Q: What does r²SCAN give for hexagonal ordered Na0.5Li2.5N (space group P6/mmm, no. 191)?
A: The volume is 12.1 Å³/atom.
Experimentally, Na0.5Li2.5N (Pm) has a volume of 13.75 Å³/atom (diffraction).

Task: estimate the a learned potential, on a structure that the potential relaxed and DFT didn't result for monoclinic K3Be4P5O18 (space group C2, no. 5).
Answer: volume by a learned potential, on a structure that it relaxed and DFT didn't 13.25 Å³ per atom, formation energy by a learned potential, on a structure that it relaxed and DFT didn't -2.769 eV per atom and energy above rivals by a learned potential, on a structure that it relaxed and DFT didn't 26 meV per atom

Task: estimate the HSE06 result for orthorhombic AgAuSe (space group Cmme, no. 67).
Answer: formation energy -0.17 eV/atom

Q: What does r²SCAN give for hexagonal Mo2C (space group P63/mmc, no. 194)?
A: The formation energy is 0.27 eV/atom.
Experimentally, Mo2C (phase not stated) has a formation enthalpy of -10.9 kcal/mol, or -0.158 eV/atom (298 K).